Calculated properties

orthorhombic Ti4Mn4Al [Pmma, No. 51] was studied in DFT-PBEsol, where its volume equals 13.1 A^3/atom.

tetragonal Ti3InBi [I4/mmm, No. 139] was studied in r²SCAN+rVV10, where its volume equals 20.0 A^3/atom.

Lu2HgSiO6 [P-1] was studied in r²SCAN+rVV10, where its mass density equals 8.73 g/cc, its signed distance to the hull of all other phases (positive above) equals 22 meV per atom and its cohesive energy (E_coh) equals 6.19 eV/atom.

Within DFT (r2SCAN), V5CrGa3N3 [P3m1] is found to have an incompressibility of 145 GPa.

Within DFT (r2SCAN), cubic VRu3 (221) [Pm-3m, No. 221] is found to have a vacuum work function of 4.47 eV.

rhombohedral Cd3In2S6 [R3, No. 146] was studied in the RPA on the bulk modulus (on r²SCAN's orbitals), where its RPA bulk modulus equals 38 GPa.

Within DFT (r2SCAN), Ba2Cu2Se3 [P4212] is found to have a net magnetic moment μ of 0.00 μ_B/atom.

monoclinic SrMn3O4 [C2/c, No. 15] was studied in r²SCAN+U, where its maximum atomic magnetic moment μ_max equals 3.97 Bohr magnetons, its saturation magnetisation μ_0M_s equals 0.00 T and its energetic preference for ferromagnetism over the lowest-lying alternative ordering equals -172 meV per magnetic atom.

Within DFT (r2SCAN), cubic perovskite BaCoO3 is found to have a volume of 12.0 A^3/atom. Measurements on BaCoO3 (P-6m2) find a volume of 13.11 Å³/atom (diffraction).

Within r²SCAN+rVV10, Au2SnO4 [P21] is found to have an E_form of -0.85 eV/atom.

monoclinic SbB2O3F3 [P2_1, No. 4] was studied in r²SCAN+rVV10, where its incompressibility equals 36 GPa.

Within DFT (r2SCAN), the (100) surface of Ba3SiSe5 [I4/mcm] is found to have an E_surf of 0.37 J/m^2.

Within DFT (r2SCAN), CrZn2 [P63/mmc] is found to have a mass density of 7.12 g/cc, a cohesive energy (E_coh) of 2.26 eV/atom and a total density of states (TDOS) at EF of 0.06 per eV per atom.

trigonal PtSi3 [P-3m1, No. 164] was studied in DFT (r2SCAN), where its E_form equals -0.33 eV/atom.

trigonal Au2SbI [P-3, No. 147] was studied in r²SCAN+rVV10, where its net magnetic moment μ equals 0.00 μ_B/atom.

Within DFT (r2SCAN), tetragonal Mn4NiSiB2 [I4/mcm, No. 140] is found to have a calculated band gap of 0.00 eV.